Calculated properties

When NaCuS (P4/nmm) (on the lattice of NaCuSe) is calculated with hybrid DFT (HSE06), the calculated minimum direct energy gap is 1.226 eV.

We ran DFT (PBE) on paraelectric lithium metaniobate ((0001)-plane biaxial strain: -1%) and found that its calculated minimum direct energy gap is 2.659 eV. Experimentally, unstrained LiNbO3 (R3c) has a smallest direct gap of 4.0 eV (single crystal, 298 K, direct transition).

When a sheet of Bi3SbTe6 (+1% uniaxial strain along a shortest lattice vector) is calculated with DFT (PBEsol), the calculated minimum direct energy gap is 1.054 eV.

We ran GW (G0W0 from PBE) on SnPtS4 (C2/m) (+3% biaxial strain in the (001) plane, other dimensions held) and found that its calculated minimum direct energy gap is 1.953 eV.

We ran HSE06@PBE on trigonal S8Se2Sn4Zr (P3m1, #156) ((0001)-plane biaxial strain: +0.5%) and found that its calculated minimum direct energy gap is 1.929 eV.

When monoclinic Ba2O9SrTi3 (Pm, #6) ((001)-plane biaxial strain: -2.4%) is calculated with B3LYP, the calculated minimum direct energy gap is 4.312 eV.

When a sheet of dibismuth tritelluride (Bi2Te3) (in-plane ε_xx = ε_yy = +1%) is calculated with HSE03, the calculated minimum direct energy gap is 1.649 eV.

When monoclinic Cd4SeTe3 (Cm, #8) ((100)-plane biaxial strain: +2.4%) is calculated with HSE06@PBE, the calculated minimum direct energy gap is 1.052 eV.

When wurtzite AlAs (P63mc) (-1.5% biaxial strain in the (0001) plane) is calculated with GW (G0W0 from PBE), the calculated minimum direct energy gap is 2.826 eV. In experiments on unstrained AlAs (F-43m), the smallest direct gap is 3.0 eV (approximate).

When Pb5STe4 (I4/mmm) (+3% uniaxial strain along [100], other dimensions held) is calculated with revPBE, the calculated minimum direct energy gap is 0.649 eV.

When O3-NaO2Rh (R-3m, #166) ((0001)-plane biaxial strain: -3%) is calculated with HSE06@PBE, the calculated minimum direct energy gap is 3.208 eV. When unstrained NaO2Rh (R-3m) is measured, the band gap is 1.8 eV (298 K, UV-vis diffuse reflectance).

When tetragonal aurous bromide (AuBr) (I41/amd, #141) is calculated with DFT (PBE), the calculated minimum direct energy gap is 1.984 eV.

When rhombohedral HgMgSe5Zn3 (R3m, #160) is calculated with DFT (PBE), the calculated minimum direct energy gap is 0.308 eV.

When beta-silicon(IV) bromide (+0.75% uniaxial strain parallel to [001]) is calculated with hybrid DFT (HSE06), the calculated minimum direct energy gap is 5.391 eV.

When trigonal HfSe4Sn (P-3m1, #164) is calculated with HSEsol, the calculated minimum direct energy gap is 1.564 eV.

When tetragonal Au2S4W (P-42m, #111) (-1.5% uniaxial strain parallel to [110]) is calculated with PBE0@PBE, the calculated minimum direct energy gap is 2.346 eV.